Computed values

OFR2 gives SnGe3C2 in P3m1 (+1.6% biaxial strain in the (0001) plane, other dimensions held) a D(E) averaged from about 0.2 eV below to about 0.2 eV above EF of 0.112 states/eV per atom, a strain energy per atom of 4.864 meV per atom and an average of the two in-plane principal stresses (tension taken as positive) of 3.536 GPa.
HSE06 gives intermetallic SrAu2Ga in R-3m, rhombohedral a B0 of 57 GPa.
PBEsol gives HfAlSi (hafnium aluminum silicide) in P3_212, trigonal (remark: doubtful: the cell is unstable against strain in DFT) an elastic constant C11 of 185.0 GPa, an elastic constant C12 of 80.80 GPa, an elastic constant C13 of 79.96 GPa, an elastic constant C33 of 202.1 GPa and an elastic constant C44 of -25.26 GPa.
PBEsol+DMFT predicts that intermetallic ZnRh2In in Fm-3m, cubic has a maximum long-time d-shell magnetic moment in the paramagnetic phase of 0.046 μ_B, a largest unscreened (instantaneous) d-shell local moment of 1.113 μ_B and a quasi-particle mass in units of the bare band mass of 1.145.
HSE06 predicts that Ba2Cu3AgO4 (barium copper silver oxide) in C2/m, monoclinic (external pressure of 4.5 GPa) has a calculated lowest direct band-gap energy E_dir of 2.942 eV.
PBEsol gives TaNb2Mo5 in I4/mmm (-1% biaxial strain in the (001) plane) a D(E) averaged from about 0.2 eV below to about 0.2 eV above EF of 0.532 states/eV per atom, a strain energy per atom of 4.622 meV per atom and an average of the two in-plane principal stresses (tension taken as positive) of -4.733 GPa.
HSE06 predicts that AlGa2B2P5 in Cm, monoclinic (constrained to the Ga2AlB2As5 lattice) has a calculated lowest direct band-gap energy E_dir of 1.655 eV.
r2SCAN gives AuInTe2 (gold indium telluride) in I-42m, tetragonal a conduction-band effective mass of 0.27 m_0.
Measurements on MnNi4 (alloy, Fm-3m) find a Young's modulus of 191 GPa (nanoindentation). MEAM (force field) gives intermetallic MnNi4 in I4/m, tetragonal a Hill-averaged shear modulus GH of 75.40 GPa, an E_VRH of 199.0 GPa, an elastic constant C11 of 267.0 GPa, an elastic constant C12 of 134.6 GPa, an elastic constant C13 of 151.5 GPa and an elastic constant C33 of 245.7 GPa.
PET-OMAD-S (machine-learned potential) gives Y2AuCuGe2 (yttrium gold copper germanide) in P3m1, trigonal a Hill-averaged shear modulus GH of 52.40 GPa, an E_VRH of 133.3 GPa, an elastic constant C11 of 185.1 GPa, an elastic constant C12 of 81.92 GPa, an elastic constant C13 of 66.98 GPa and an elastic constant C33 of 110.8 GPa.
Experiment gives Mg2V2O7 (triclinic, P-1) a formation enthalpy of -2835.9 kJ/mol (298 K). SCAN gives magnesium pyrovanadate in C2/m, monoclinic (remark: doubtful: it includes the strain energy of another functional's geometry) a formation energy of -2.82 eV/atom.
HSE06 predicts that ordered In0.25Ga0.5Al0.25Sb0.5As0.5 in Cm, monoclinic has a volume per atom of 27.2 A^3/atom.
PET-OMat-S (machine-learned potential) gives ordered YSc0.5In0.5N2 in Cmmm, orthorhombic (ε_biax = +1.2% in the (001) plane) a strain energy per atom of 4.099 meV per atom and an average of the two in-plane principal stresses (tension taken as positive) of 3.979 GPa.
SCAN+rVV10 predicts that ordered Sn0.5Ge0.5Se0.5Te0.5 in Pmc2_1, orthorhombic has a volume per atom of 27.9 A^3/atom.
DD-r2SCANH predicts that ordered Mg0.75Zn0.25O in P-43m, cubic (external pressure of 16 GPa) has a calculated energy gap of 6.57 eV.
PBEsol gives AlIn3N3Sb in Pmm2, orthorhombic a θD^el of 302.3 K.